DFT results

At the WC level, CsCl-type LaIn [#221] shows a theoretical band gap of 0.00 eV.
According to rSCAN, trigonal SnWTe4 [#156] (at 4.5 GPa) has a theoretical band gap of 0.00 eV.
At the HSE06@PBE level, monoclinic Al8GaInAs10 [#8] (biaxially strained by +2% in the (100) plane) shows a theoretical band gap of 1.59 eV.
At the r2SCAN+SOC level, monoclinic Sn5Si7 [#8] (biaxially strained by -1% in the (001) plane) shows a theoretical band gap of 0.00 eV.
At the optB88-vdW level, monoclinic Ta4S3Se5 [#6] (biaxially strained by -1% in the (001) plane) shows a theoretical band gap of 0.00 eV.
At the HSE06@PBE level, rhombohedral GaAlIn2O6 [#146] (biaxially strained by -1.2% in the (0001) plane) shows a theoretical band gap of 3.53 eV.
According to HSE03, cubic sodium selenoantimonate (biaxially strained by -1% in the (001) plane) has a theoretical band gap of 1.57 eV.
Experimentally, Zn2MgO3 (alloy, P63mc) has a band gap of 3.99 eV (film, optical transmission). At the GGA-PBE level, orthorhombic Zn2MgO3 [#36] (biaxially strained by +1.5% in the (001) plane) shows a theoretical band gap of 1.36 eV.
Experimentally, LaTiO3 (Pnma) has a band gap of 0.1 eV (300 K, optical conductivity). At the HSE03 level, perovskite lanthanum titanium trioxide [#62] (remark: doubtful: a missing or small moment may come from starting with too little spin, or none) shows a theoretical band gap of 0.00 eV.
Experiment gives unstrained Os2Hf (P63/mmc) a band gap of 0 eV (a metal, no gap). According to PBE+rVV10L, Os2Hf Laves phase (uniaxially strained by +1.5% along [11-20]) has a theoretical band gap of 0.00 eV.
According to PBE+D3(BJ), tetragonal Cr2SSe [#99] has a theoretical band gap of 0.00 eV.
According to GGA-PBE, orthorhombic HfFe2Si2 [#57] (biaxially strained by -3% in the (100) plane) has a theoretical band gap of 0.00 eV.
According to revPBE, SrHfB4C4 [P4/m] has a theoretical band gap of 0.00 eV.
In experiments on unstrained CdSe (zincblende, F-43m), the band gap is 1.7 eV (300 K). At the GW (G0W0 from PBE) level, zinc-blende cadmium selenide [#216] (biaxially strained by -0.75% in the (111) plane) shows a theoretical band gap of 1.26 eV.
At the HSE06 level, rhombohedral PbGe4STe4 [#160] shows a theoretical band gap of 1.09 eV.
As measured, CuCl (F-43m) has a band gap of 3.4 eV (0 K). At the optB88-vdW level, tetragonal copper(I) chloride [#129] (remark: doubtful: it relaxed to a cell whose proportions differ from the given one's by over 8%) shows a theoretical band gap of 0.72 eV.